First-principles data

With DFT (r2SCAN), we obtain for ZrGe in Cmcm, no. 63 ((001) biaxial strain, ε = -1.5%) a unit-cell parameter a of 3.772 Å, a lattice parameter b of 9.992 Å, a lattice parameter c of 3.917 Å, a volumetric mass density of 7.372 g/cm3, an average nearest-neighbor distance of 2.666 Å and a shortest Zr–X distance (X in the first shell) of 2.702 Å. Calculations on Sc2SbTe in R-3m, no. 166 with DFT (r2SCAN) yield a unit-cell parameter a of 4.160 Å, a lattice parameter c of 20.46 Å, a volumetric mass density of 5.512 g/cm3, an average nearest-neighbor distance of 2.920 Å and a minimum distance from Sc to any other atom of 2.894 Å. When Bi2O3 (monoclinic alpha, P21/c) is measured, a = 5.849, b = 8.166, c = 7.51 Å (P21/c setting, on the paper's own axes). When Bi2O3 (α (bismite), P21/c) at ambient pressure is measured, the density is 9.371 g/cm³ (298 K, X-ray density). Calculations on α-Bi2O3 in P21/c (at 15 GPa) with DFT (r2SCAN) yield a unit-cell parameter a of 5.821 Å, a lattice parameter b of 7.421 Å, a lattice parameter c of 7.146 Å, a volumetric mass density of 10.86 g/cm3, an average nearest-neighbor distance of 2.163 Å and a shortest O–X distance (X in the first shell) of 2.149 Å. Calculations on InGaAl2Sb2As2 in Cm with hybrid DFT (HSE06) yield a unit-cell parameter a of 14.05 Å, a lattice parameter b of 4.247 Å, a lattice parameter c of 7.407 Å, a volumetric mass density of 4.821 g/cm3, an average nearest-neighbor distance of 2.546 Å and an angle β between the conventional lattice vectors a and c of 100.0 degrees. With DFT (r2SCAN), we obtain for Al6WO12 in R-3, no. 148 a unit-cell parameter a of 8.604 Å, a lattice parameter c of 8.044 Å, a volumetric mass density of 5.194 g/cm3, an average nearest-neighbor distance of 1.865 Å, a shortest O–X distance (X in the first shell) of 1.843 Å and a longest O bond length in the first coordination shell of 2.016 Å. With DFT (PBEsol), we obtain for MnCoSi2 in P4/mmm, no. 123 a unit-cell parameter a of 3.852 Å, a lattice parameter c of 2.797 Å, a volumetric mass density of 6.803 g/cm3, an average nearest-neighbor distance of 2.380 Å and an average distance from Mn to its 8 nearest neighbors of 2.380 Å. Calculations on YCuMnGe2 in I-4m2, no. 119 (ε_[110] = -1.5%, uniaxial) with DFT (r2SCAN) yield a unit-cell parameter a of 4.030 Å, a lattice parameter c of 10.67 Å, a volumetric mass density of 6.761 g/cm3, an average nearest-neighbor distance of 2.590 Å, a shortest Y–X distance (X in the first shell) of 3.085 Å and a longest Y bond length in the first coordination shell of 3.343 Å. With r²SCAN+D3(BJ), we obtain for CdHg3O4 in Pm (+2% biaxial strain in the (010) plane) a unit-cell parameter a of 3.545 Å, a lattice parameter b of 5.115 Å, a lattice parameter c of 6.977 Å, a volumetric mass density of 10.40 g/cm3 and an ε⊥ (normal to the (010) plane) of -2.419 %. When unstrained B (α-rhombohedral, R-3m) is measured, a = 4.908, c = 12.567 Å (hexagonal cell). When unstrained B (β, R-3m) is measured, the density is 2.3 g/cm³. With DFT (r2SCAN), we obtain for α-B ((0001) biaxial strain, ε = -1.2%) a unit-cell parameter a of 4.840 Å, a lattice parameter c of 12.53 Å, a volumetric mass density of 2.542 g/cm3, an average nearest-neighbor distance of 1.712 Å, a shortest B–X distance (X in the first shell) of 1.663 Å and a longest B bond length in the first coordination shell of 1.977 Å. Calculations on SiSn in Imm2 (at 4 GPa) with DFT (r2SCAN) yield a unit-cell parameter a of 4.180 Å, a lattice parameter b of 7.200 Å, a lattice parameter c of 7.159 Å, a volumetric mass density of 4.526 g/cm3, an average nearest-neighbor distance of 2.436 Å and a shortest Si–X distance (X in the first shell) of 2.332 Å. With HSE06+D3, we obtain for C3IN in P21/m (at 1.5 GPa) a unit-cell parameter a of 5.262 Å, a lattice parameter b of 6.280 Å, a lattice parameter c of 5.998 Å, a volumetric mass density of 2.988 g/cm3, an average nearest-neighbor distance of 1.342 Å and a shortest C–X distance (X in the first shell) of 1.159 Å. In the lab, Fe3Ga (Fm-3m) shows a = 5.812 Å. Calculations on D03 Fe3Ga in Fm-3m with DFT (r2SCAN) yield a unit-cell parameter a of 5.794 Å, a volumetric mass density of 8.102 g/cm3, an average nearest-neighbor distance of 2.509 Å, a shortest Ga–X distance (X in the first shell) of 2.509 Å and a longest Ga bond length in the first coordination shell of 2.509 Å. Calculations on Mg4PdTl in I422, no. 97 with DFT (r2SCAN) yield a unit-cell parameter a of 6.793 Å, a lattice parameter c of 5.493 Å, a volumetric mass density of 5.346 g/cm3 and an average nearest-neighbor distance of 2.844 Å. With DFT (r2SCAN), we obtain for Zr2NbCo2 in Immm, no. 71 a unit-cell parameter a of 3.805 Å, a lattice parameter b of 5.342 Å, a lattice parameter c of 8.283 Å, a volumetric mass density of 7.756 g/cm3, an average nearest-neighbor distance of 2.555 Å and a shortest Co–X distance (X in the first shell) of 2.386 Å. With DFT (r2SCAN), we obtain for LaNi3Cu2 in P6/mmm, no. 191 ((0001) biaxial strain, ε = +2.4%) a unit-cell parameter a of 5.170 Å, a lattice parameter c of 3.863 Å, a volumetric mass density of 8.209 g/cm3, an average nearest-neighbor distance of 2.532 Å, a shortest Cu–X distance (X in the first shell) of 2.441 Å and a longest Cu bond length in the first coordination shell of 2.441 Å. In experiments on unstrained YTlSe2 (monoclinic), the density is 6.34 g/cm³ (X-ray). With DFT (r2SCAN), we obtain for YTlSe2 in P63/mmc, no. 194 ((0001) biaxial strain, ε = +1%) a unit-cell parameter a of 4.201 Å, a lattice parameter c of 15.45 Å, a volumetric mass density of 6.346 g/cm3, an average nearest-neighbor distance of 3.001 Å, a shortest Y–X distance (X in the first shell) of 2.889 Å and a longest Y bond length in the first coordination shell of 2.889 Å.